First-principles data

Fe<sub>4</sub>CoNi<sub>3</sub> [No. 99] / LAK / density of states N(E) averaged over approximately E<sub>F</sub> ± 0.2 eV 0.709 states/eV per atom / degree of spin polarisation around E<sub>F</sub> -67.12 % / highest spin magnetic moment among all atomic sites 2.887 μ_B
VNi [No. 123], uniaxial strain ε = +1% along [001] / LDA / density of states N(E) averaged over approximately E<sub>F</sub> ± 0.2 eV 0.916 states/eV per atom / mean Fermi velocity ⟨v<sub>F</sub>⟩ 3.661 10⁵ m/s
Nb<sub>5</sub>Ir<sub>4</sub>Pd [No. 123], uniaxial strain ε = -1% along [001] / PBEsol / density of states N(E) averaged over approximately E<sub>F</sub> ± 0.2 eV 0.803 states/eV per atom / energy difference ΔE with respect to the unstrained lattice 1.778 meV per atom / tension-positive uniaxial stress -3.322 GPa
W<sub>2</sub>Si<sub>3</sub>C<sub>5</sub> [No. 44] / r2SCAN / density of states N(E) averaged over approximately E<sub>F</sub> ± 0.2 eV 0.366 states/eV per atom
Ag9Pd [P4/m] / PBEsol / density of states N(E) averaged over approximately E<sub>F</sub> ± 0.2 eV 0.241 states/eV per atom
HfMoNb [P4/nmm] / LDA / density of states N(E) averaged over approximately E<sub>F</sub> ± 0.2 eV 1.250 states/eV per atom
In<sub>2</sub>AgSb [No. 38], fixed In<sub>2</sub>AuSb cell / HSE06 (remark: doubtful) / density of states N(E) averaged over approximately E<sub>F</sub> ± 0.2 eV 0.270 states/eV per atom
MgCoIrSn [F-43m], -1.5% biaxial strain in the (110) plane / revTPSS / density of states N(E) averaged over approximately E<sub>F</sub> ± 0.2 eV 0.407 states/eV per atom / mean Fermi velocity ⟨v<sub>F</sub>⟩ 5.053 10⁵ m/s / degree of spin polarisation around E<sub>F</sub> 45.93 % / highest spin magnetic moment among all atomic sites 0.596 μ_B
CrFeSe<sub>2</sub>F<sub>2</sub> [No. 6] / r2SCAN-L / density of states N(E) averaged over approximately E<sub>F</sub> ± 0.2 eV 0.335 states/eV per atom / degree of spin polarisation around E<sub>F</sub> -6.43 % / highest spin magnetic moment among all atomic sites 2.963 μ_B
BaNiO3 [Pm-3m] / MN15-L / density of states N(E) averaged over approximately E<sub>F</sub> ± 0.2 eV 0.937 states/eV per atom / degree of spin polarisation around E<sub>F</sub> -76.18 % / highest spin magnetic moment among all atomic sites 1.063 μ_B
Hf<sub>2</sub>SnSe<sub>4</sub>Te<sub>2</sub> [No. 12], fixed Hf<sub>2</sub>TiSe<sub>4</sub>Te<sub>2</sub> cell / r2SCAN-L / density of states N(E) averaged over approximately E<sub>F</sub> ± 0.2 eV 0.205 states/eV per atom
Ti<sub>3</sub>Ru<sub>2</sub>Fe [No. 123], P = 12 GPa / SCAN+rVV10 / density of states N(E) averaged over approximately E<sub>F</sub> ± 0.2 eV 0.223 states/eV per atom
V2CoSn [Immm], on the lattice of V2CoGa / PBEsol / density of states N(E) averaged over approximately E<sub>F</sub> ± 0.2 eV 0.747 states/eV per atom / mean Fermi velocity ⟨v<sub>F</sub>⟩ 3.085 10⁵ m/s
Ta<sub>3</sub>CdN [No. 63] / r2SCAN / density of states N(E) averaged over approximately E<sub>F</sub> ± 0.2 eV 0.334 states/eV per atom
NaHg<sub>2</sub>LaP<sub>2</sub> [No. 164] / r2SCAN / density of states N(E) averaged over approximately E<sub>F</sub> ± 0.2 eV 0.295 states/eV per atom
CaLaAuCd [No. 216] / SCAN+rVV10 / density of states N(E) averaged over approximately E<sub>F</sub> ± 0.2 eV 0.651 states/eV per atom / mean Fermi velocity ⟨v<sub>F</sub>⟩ 4.786 10⁵ m/s
Fe<sub>2</sub>Ir<sub>4</sub>Pt<sub>3</sub> [No. 12] / r2SCAN (remark: not the ground state) / density of states N(E) averaged over approximately E<sub>F</sub> ± 0.2 eV 0.947 states/eV per atom / degree of spin polarisation around E<sub>F</sub> 3.96 % / highest spin magnetic moment among all atomic sites 3.200 μ_B
PuCo<sub>2</sub> [No. 227] / r2SCAN (remark: doubtful: the cell isn't fully relaxed) / density of states N(E) averaged over approximately E<sub>F</sub> ± 0.2 eV 1.855 states/eV per atom / degree of spin polarisation around E<sub>F</sub> 62.97 % / highest spin magnetic moment among all atomic sites 4.505 μ_B
Ca<sub>2</sub>MoAgO<sub>6</sub> [No. 12] / r2SCAN-L / density of states N(E) averaged over approximately E<sub>F</sub> ± 0.2 eV 0.366 states/eV per atom
CoAuAgIn [No. 216] / LAK (remark: not the ground state) / density of states N(E) averaged over approximately E<sub>F</sub> ± 0.2 eV 0.331 states/eV per atom / mean Fermi velocity ⟨v<sub>F</sub>⟩ 10.57 10⁵ m/s / degree of spin polarisation around E<sub>F</sub> -23.37 % / highest spin magnetic moment among all atomic sites 1.981 μ_B
AgCo3Al4 [P4/mmm] / LDA / density of states N(E) averaged over approximately E<sub>F</sub> ± 0.2 eV 0.490 states/eV per atom
Si<sub>2</sub>C<sub>3</sub> [No. 160] / PBEsol / density of states N(E) averaged over approximately E<sub>F</sub> ± 0.2 eV 0.134 states/eV per atom
Ta<sub>3</sub>W<sub>4</sub> [No. 160] / r2SCAN / density of states N(E) averaged over approximately E<sub>F</sub> ± 0.2 eV 0.586 states/eV per atom
Y<sub>3</sub>RuPb<sub>3</sub>Ge<sub>2</sub> [No. 189] / optB86b-vdW / density of states N(E) averaged over approximately E<sub>F</sub> ± 0.2 eV 0.500 states/eV per atom
CoNi<sub>3</sub>Fe<sub>2</sub> [No. 156] / r2SCAN / density of states N(E) averaged over approximately E<sub>F</sub> ± 0.2 eV 0.857 states/eV per atom / degree of spin polarisation around E<sub>F</sub> -68.47 % / highest spin magnetic moment among all atomic sites 2.738 μ_B
CuAu-type NiPt / LDA (VWN) / density of states N(E) averaged over approximately E<sub>F</sub> ± 0.2 eV 1.740 states/eV per atom / mean Fermi velocity ⟨v<sub>F</sub>⟩ 2.890 10⁵ m/s / degree of spin polarisation around E<sub>F</sub> -33.74 % / highest spin magnetic moment among all atomic sites 0.617 μ_B [measured: Ni0.5Pt0.5 (alloy, Fm-3m): ordered moment = 0.28 μB (for Ni, magnetic diffuse neutron scattering)]
B27-titanium monoboride, uniaxial strain ε = +3% along [100] / r2SCAN / density of states N(E) averaged over approximately E<sub>F</sub> ± 0.2 eV 0.460 states/eV per atom / energy difference ΔE with respect to the unstrained lattice 11.44 meV per atom / tension-positive uniaxial stress 11.46 GPa
Pt<sub>3</sub>Au [No. 65] / HSE06 / density of states N(E) averaged over approximately E<sub>F</sub> ± 0.2 eV 0.714 states/eV per atom / mean Fermi velocity ⟨v<sub>F</sub>⟩ 6.186 10⁵ m/s
Sc4ZrFe5 [P4/mmm] / r2SCAN / density of states N(E) averaged over approximately E<sub>F</sub> ± 0.2 eV 1.251 states/eV per atom / degree of spin polarisation around E<sub>F</sub> -64.42 % / highest spin magnetic moment among all atomic sites 2.533 μ_B
Ba<sub>2</sub>PtCu [No. 160], ε<sub>biax</sub> = -2.25% in the (0001) plane / MS1 / density of states N(E) averaged over approximately E<sub>F</sub> ± 0.2 eV 0.915 states/eV per atom / mean Fermi velocity ⟨v<sub>F</sub>⟩ 3.063 10⁵ m/s
D019 Ni<sub>3</sub>In, ε<sub>biax</sub> = +3% in the (0001) plane / PBEsol / density of states N(E) averaged over approximately E<sub>F</sub> ± 0.2 eV 1.088 states/eV per atom / degree of spin polarisation around E<sub>F</sub> -32.53 % / highest spin magnetic moment among all atomic sites 0.164 μ_B / energy difference ΔE with respect to the unstrained lattice 17.93 meV per atom / avg. in-plane stress (+ = tension) 7.339 GPa
Fe<sub>2</sub>CoMn<sub>3</sub> [No. 10] / PBEsol (remark: not the ground state; doubtful) / density of states N(E) averaged over approximately E<sub>F</sub> ± 0.2 eV 1.464 states/eV per atom